{"formula": "V4ZnAlN2", "sg": "P-6m2, No. 187", "xc": "PET-OMat-S (machine-learned potential)", "ΔEf [eV/atom]": -0.74}
{"formula": "ordered Si0.625Ge0.375", "sg": "P1, No. 1", "xc": "r²SCAN", "ρ_calc [g/cm^3]": 3.861, "nearest-neighbor distance averaged over all atoms [Å]": 2.356, "lattice parameter a [Å]": 5.848, "unit-cell parameter b [Å]": 5.848, "c lattice constant [Å]": 5.848, "average distance from Si to its 4 nearest neighbors [Å]": 2.402}
{"formula": "ZrAuZn2", "sg": "F-43m, No. 216", "xc": "DFT-LDA", "mean density of states in a window of roughly ±0.2 eV centred on EF [states/eV per atom]": 0.347, "average electron speed at the Fermi level [10⁵ m/s]": 6.466}
{"formula": "MoCu6Zn", "sg": "P4/mmm, No. 123", "xc": "MACE-MPA-0 (machine-learned potential)", "lowest optical phonon frequency at Γ (imaginary shown as negative) [cm⁻¹]": 111.9}
{"formula": "KAg2", "sg": "Imma, No. 74", "xc": "PET-OMAD-S (machine-learned potential)", "bulk modulus K [GPa]": 31}
{"formula": "Ca2PbBr6", "sg": "C2/m", "xc": "vdW-DF2", "remark": "without LO-TO splitting", "maximum zone-center phonon frequency (no LO-TO splitting) [cm⁻¹]": 213}
{"formula": "Pb3CdSSe3", "sg": "Cm", "xc": "RS-DDH+SOC", "computed band gap [eV]": 0.70}
{"formula": "InGaO3 II", "case": "+1.6% biaxial (11-20) strain at constant perpendicular cell length", "xc": "HSE", "computed band gap [eV]": 2.97, "observed": "unstrained InGaO3 (β-Ga2O3 type, C2/m): band gap 3.3 eV (approximate)"}
{"formula": "SrMoF6", "sg": "C2/m", "xc": "GGA-PBEsol", "computed band gap [eV]": 0.00}
{"formula": "LiZrRuBi", "sg": "F-43m, No. 216", "xc": "GGA-PBEsol", "ΔEf [eV/atom]": -0.40}
{"formula": "Cu2Si", "sg": "Immm, No. 71", "xc": "r²SCAN", "electron-phonon resistivity at 300 K [micro-ohm cm]": 9.4}
{"formula": "ordered Ba0.5Ca0.5Mg", "sg": "P4/mmm, No. 123", "xc": "HSE", "bulk modulus K [GPa]": 19}
{"formula": "AuAg3", "sg": "I4/mmm, No. 139", "case": "ε_biax = -2% in the (001) plane", "xc": "r²SCAN", "lattice parameter a [Å]": 4.027, "c lattice constant [Å]": 8.456, "ρ_calc [g/cm^3]": 12.61, "nearest-neighbor distance averaged over all atoms [Å]": 2.847, "shortest Ag–neighbor distance in the first coordination shell [Å]": 2.847, "maximum distance from Ag to its first-shell neighbors [Å]": 2.919}
{"formula": "SnSi3Ge3C", "sg": "Cm, No. 8", "xc": "PET-OMAD-S (machine-learned potential)", "average volume per atom [Å3/atom]": 19.3}
{"formula": "LaPd4Zn", "sg": "Cmmm, No. 65", "xc": "GGA-PBEsol", "mean density of states in a window of roughly ±0.2 eV centred on EF [states/eV per atom]": 0.390, "shear modulus (VRH average) [GPa]": 49.46, "Young's modulus (Voigt–Reuss–Hill average) [GPa]": 132.6, "Poisson's ratio (Voigt–Reuss–Hill average)": 0.340, "speed of sound (longitudinal, polycrystalline) [km s⁻¹]": 4.540, "polycrystalline transverse sound velocity [km s⁻¹]": 2.235}
{"formula": "SrPdRuGe2", "sg": "I-4m2", "xc": "GGA-PBEsol", "electron-phonon resistivity at 300 K [micro-ohm cm]": 17.5}
{"formula": "rock-salt indium antimonide", "xc": "HSE", "computed band gap [eV]": 0.00, "observed": "InSb (sphalerite, F-43m): band gap 0.17 eV (300 K, direct)"}
{"formula": "CaZr2Ir2", "sg": "I4/mmm, No. 139", "case": "ε_biax = +3% in the (001) plane", "xc": "DFT-LDA", "computed band gap [eV]": 0.00}
{"formula": "La2Ag3In", "sg": "Cm, No. 8", "xc": "r²SCAN", "average volume per atom [Å3/atom]": 25.3}
{"formula": "Cu3Rh4Ge2", "sg": "P-3m1, No. 164", "xc": "GGA-PBEsol", "ΔEf [eV/atom]": -0.29}
{"formula": "LaAu2ZnGe", "sg": "I-4m2, No. 119", "xc": "PET-OMat-S (machine-learned potential)", "lowest optical phonon frequency at Γ (imaginary shown as negative) [cm⁻¹]": 31.47}
{"formula": "B2 YRh", "sg": "Pm-3m", "xc": "GGA-PBEsol", "ρ_calc [g/cm^3]": 8.236, "nearest-neighbor distance averaged over all atoms [Å]": 2.929, "lattice parameter a [Å]": 3.382, "average distance from the Y site to its 8 nearest neighbors [Å]": 2.929, "observed": "a = 3.407 Å (experimental lattice constant quoted from Seipler et al.)"}
{"formula": "VMoPtNi", "sg": "Pmmm, No. 47", "xc": "HSEsol", "average volume per atom [Å3/atom]": 13.0}
{"formula": "Cr3Ge", "sg": "Pm-3n", "case": "-3% biaxial strain in the (001) plane", "xc": "HSE", "computed band gap [eV]": 0.00, "observed": "unstrained Cr3Ge (A15, Pm-3n): band gap 0 eV (a metal, no gap)"}